Calculated properties

## Hf3Se8Zr [Amm2]
SevenNet-0 (machine-learned potential) results
lowest zone-center optical phonon frequency (negative if imaginary): 55.52 cm⁻¹

## Hf2ZrSe6 [P-3m1], -2.4% biaxial strain in the (0001) plane
PBE0 results
remark: doubtful: the step to a band edge, which was taken from another method's bands, may not hold here
calculated minimum direct band gap: 2.317 eV

## LiTaO3 [P4/mbm]
r²SCAN results
remark: doubtful: it includes the strain energy of another functional's geometry
ΔE (vs. R3c phase): 94.98 meV/atom

## delta-H2Zr
r²SCAN results
average volume per atom: 9.2 Å³/atom
measured: H2Zr (I4/mmm): volume 9.09 Å³/atom (diffraction)

## B2Bi3In2P [Pmm2]
PBE+D3(BJ) results
remark: doubtful: it includes the strain energy of another functional's geometry
ΔEf: 0.41 eV/atom

## GeSi2O6 [C2], -1.5% biaxial strain in the (001) plane
GGA-PBEsol results
average volume per atom: 12.7 Å³/atom

## AuCuNiSn [F-43m]
PET-OMat-S (machine-learned potential) results
lowest zone-center optical phonon frequency (negative if imaginary): 103.7 cm⁻¹

## HfMoV2S8 [P2/m]
r²SCAN results
calculated band gap: 0.00 eV

## B6N5P [Amm2]
GFN1-xTB (tight binding) results
average volume per atom: 9.7 Å³/atom

## Cd3S8Sn5 [Fmm2]
rev-vdW-DF2 results
remark: doubtful
DOS within ~0.4 eV of EF: 0.136 states/eV per atom

## orthorhombic NiSi [Pnma], -1% strain applied along the [010] axis
GGA-PBE results
length of lattice vector a: 5.218 Å
b-axis lattice constant: 3.308 Å
unit-cell edge length c: 5.655 Å
ρ_calc: 5.905 g/cm3
average nearest-neighbor distance: 2.289 Å
shortest Ni–neighbor distance in the first coordination shell: 2.289 Å
measured: NiSi (Pnma): a = 5.182, b = 3.334, c = 5.619 Å (powder X-ray diffraction, on the paper's own axes); unstrained NiSi (Pnma): density 5.99 g/cm³

## HfZrS4 [P-3m1], -2.4% uniaxial strain along [1-100], other dimensions held
LDA (VWN) results
average electron effective mass: 0.45 m_e

## FeNi3Si2O8 [Pmc21]
PBE+U results
ΔEf: -2.18 eV/atom

## SrO2 [Cmmm], at 4 GPa
r²SCAN results
ρ_calc: 4.793 g/cm3
average nearest-neighbor distance: 1.864 Å
shortest interatomic distance involving Sr: 2.548 Å
measured: SrO2 (I4/mmm) at ambient pressure: density 4.78 g/cm³

## ZrTiN2 [R-3m], -1.5% biaxial strain in the (0001) plane
PET-OMAD-S (machine-learned potential) results
average volume per atom: 10.4 Å³/atom

## GeRu4Si3 [R3]
HSE06 results
calculated band gap: 0.61 eV

## AlAs2In2Sb [I-4m2]
GGA-PBE results
average volume per atom: 29.5 Å³/atom

## Sn4Ge9Si3 [Cm], -3% biaxial strain in the (100) plane
GFN1-xTB (tight binding) results
average volume per atom: 24.5 Å³/atom

## pyrite-type IrO2
GGA-PBE results
DOS within ~0.4 eV of EF: 0.603 states/eV per atom

## PtSSe, sheet
HSE03 results
calculated band gap: 2.13 eV

## InTl [R-3m]
GGA-PBEsol results
average volume per atom: 26.7 Å³/atom

## Ni2Pt [P-3m1]
PET-OMat-S (machine-learned potential) results
average volume per atom: 12.7 Å³/atom

## CuTi [R-3m]
SevenNet-l3i5 (machine-learned potential) results
remark: without LO-TO splitting
ω_max(Γ): 172 cm⁻¹

## CsCl-type CsI [Pm-3m]
GW (G0W0@PBEsol) results
calculated band gap: 5.64 eV
measured: band gap 6.3 eV (B2 (CsCl-type))

## Heusler AlFe2Mn, +2.4% strain applied along the [110] axis
GGA-PBEsol results
remark: not the ground state
Fermi-surface average of vF: 1.204 10⁵ m/s
maximum local spin moment: 2.234 μB
E(ε) − E(0): 6.961 meV/atom
uniaxial stress σ (positive in tension): 8.404 GPa

## Co3PtS2Si [R-3m]
MACE-MPA-0 (machine-learned potential) results
average volume per atom: 13.6 Å³/atom

## GeSi5 [P3m1]
PET-OMAD-S (machine-learned potential) results
ΔEf: 0.01 eV/atom

## Ag3SiP7 [P21/m]
GGA-PBEsol results
ΔEf: -0.07 eV/atom

## O4SiSn [Cmmm], [001], [010] shear strain component = +4.5%
GGA-PBEsol results
lowest zone-center optical phonon frequency (negative if imaginary): 134.5 cm⁻¹
orientationally averaged electronic relative permittivity εr,∞: 4.086
long-wavelength refractive index n∞ averaged over polarisation directions: 2.021

## Cd4SSeTe2 [P3m1]
PET-OMat-S (machine-learned potential) results
lowest zone-center optical phonon frequency (negative if imaginary): 25.01 cm⁻¹

## YMo4N5 [P4/mmm], -1.5% uniaxial strain along [001]
GGA-PBEsol results
DOS within ~0.2 eV of EF: 0.709 states/eV per atom
E(ε) − E(0): 2.910 meV/atom
uniaxial stress σ (positive in tension): -3.074 GPa

## In3GaTe4 [P3m1], -3% biaxial strain in the (0001) plane
r2SCAN+D3(BJ) results
length of lattice vector a: 4.125 Å
unit-cell edge length c: 17.97 Å
ρ_calc: 5.800 g/cm3
average nearest-neighbor distance: 2.730 Å
shortest Ga–neighbor distance in the first coordination shell: 2.603 Å
maximum distance from Ga to its first-shell neighbors: 2.685 Å